Ce6Mg23As (Fm-3m): theory against experiment

Volume
- calculated, r²SCAN: 25.76 Å³/atom
- lab: 25.79 Å³/atom (298 K, diffraction)